First-principles data

Formula & Symmetry & System & Method & Remark & Result & experiment \\
\hline
Li2TiGeO5 & P4/nmm & - & HSE06 hybrid DFT & - & calculated VBM–CBM gap 5.61 eV & - \\
Cs2AgBiBr6 & Fm-3m & - & revTPSS & - & G (polycrystalline average) 8.50 GPa; orientation-averaged Young's modulus 22.6 GPa; orientation-averaged Poisson's ratio 0.332; single-crystal elastic constant C11 37.6 GPa; single-crystal elastic constant C12 14.8 GPa; single-crystal elastic constant C13 14.8 GPa & Young's modulus = 22.6 GPa, C11 = 40.2 GPa (single crystal, 293 K, Brillouin light scattering), C12 = 19.4 GPa (single crystal, 293 K, Brillouin light scattering) \\
spherocobaltite (CoCO3) & - & - & BEEF-vdW & - & B_0 104 GPa & bulk modulus = 125 GPa \\
ilmenite-type CoTiO3 & - & - & r2SCAN meta-GGA & - & formation energy -2.48 eV/atom & formation enthalpy = -1207 kJ/mol (298 K) \\
LaCoGe3 & I4mm & - & BLYP & - & spin moment at the Co site 0.00 Bohr magnetons & - \\
Cs3As & P63cm & - & MS2 & - & V/N 47.3 Å³/atom & volume = 46.77 Å³/atom (293 K, diffraction) \\
jamesonite (Pb4FeSb6S14) & - & - & r²SCAN0 & - & V/N 25.1 Å³/atom & volume = 24.14 Å³/atom (diffraction) \\
Ca2N & R-3m, No. 166 & - & r2SCAN meta-GGA & - & single-crystal elastic constant C44 3.4 GPa & - \\
double perovskite Sr2YTaO6 & - & - & DFT (PBE) & - & calculated direct band gap 3.93 eV & optical gap = 4.7 eV (at room temperature, from the onset of optical absorption) \\
rock-salt LiBr & Fm-3m, No. 225 & - & r2SCAN meta-GGA & - & V/N 20.6 Å³/atom & volume = 20.81 Å³/atom (diffraction) \\
rock-salt SmTe & Fm-3m & 4f electrons in the valence & r²SCAN+U & - & V/N 36.8 Å³/atom & - \\
Ba4Ge3S9Cl2 & P63, No. 173 & at the r2SCAN+rVV10 geometry & CAM-B3LYP & - & calculated direct band gap 6.63 eV & band gap = 2.91 eV (hexagonal) \\
L21 Ni2MnGa & - & - & PBE+D3 & - & a-axis lattice constant 5.739 Å & a = 5.835 Å (L21, powder, X-ray diffraction) \\
alpha-CuN3 & - & - & r2SCAN meta-GGA & - & cohesive energy 3.96 eV/atom & - \\
RbC8 & Fddd, No. 70 & - & r²SCANh & - & formation energy -0.05 eV/atom & formation enthalpy = -48.5 kJ/mol (from graphite and excess metal) \\
MgCu2-type HfMo2 & - & - & RPBE & - & formation energy -0.17 eV/atom & formation enthalpy = -19.2 kJ/mol (powder, high-temperature direct synthesis calorimetry) \\
CsTmZnTe3 & Cmcm, No. 63 & - & revPBE & - & formation energy -1.11 eV/atom & - \\
double perovskite Ca2AlNbO6 & - & - & B3LYP & - & electronic dielectric constant 4.00 & - \\
LiIn & Fd-3m, No. 227 & - & revPBE+D3 & - & V/N 18.8 Å³/atom & volume = 19.53 Å³/atom (diffraction) \\
hexagonal close-packed Tm & - & - & optB88-vdW & 4f moments left out & spin moment at the Tm site 0.00 Bohr magnetons & ordered moment = 7 μB (hexagonal, for Tm, neutron diffraction) \\
spodumene (LiAlSi2O6) & - & - & rVV10 & - & G (polycrystalline average) 76.2 GPa; orientation-averaged Young's modulus 193 GPa; orientation-averaged Poisson's ratio 0.265; single-crystal elastic constant C11 212 GPa; single-crystal elastic constant C12 88.7 GPa; single-crystal elastic constant C13 103 GPa & shear modulus = 72 GPa (spodumene, single crystal, 298 K, isotropic aggregate value), Poisson's ratio = 0.26 (spodumene, isotropic Voigt-Reuss-Hill average from single-crystal elastic constants); LiAlSi2O6 (keatite type, P41212): Young's modulus = 118 GPa (ceramic) \\
monoclinic CuF2 & P21/c, No. 14 & - & BEEF-vdW & - & a-axis lattice constant 3.523 Å; lattice parameter b 4.648 Å; cell length c 5.409 Å; beta 119.25 degrees & a = 3.302, b = 4.56, c = 5.352 Å (295 K, powder X-ray diffraction, on the paper's own axes) \\
BaSO4 & Pnma & - & optB88-vdW & - & a-axis lattice constant 8.893 Å; lattice parameter b 5.461 Å; cell length c 7.172 Å & a = 8.88 Å (oP24, on the paper's own axes) \\
monoclinic double perovskite Sr2InNbO6 & - & - & r²SCAN+D4 & - & a-axis lattice constant 5.724 Å; lattice parameter b 5.757 Å; cell length c 9.926 Å; beta 125.30 degrees & a = 5.733, b = 5.748 Å (X-ray powder diffraction, on the paper's own axes) \\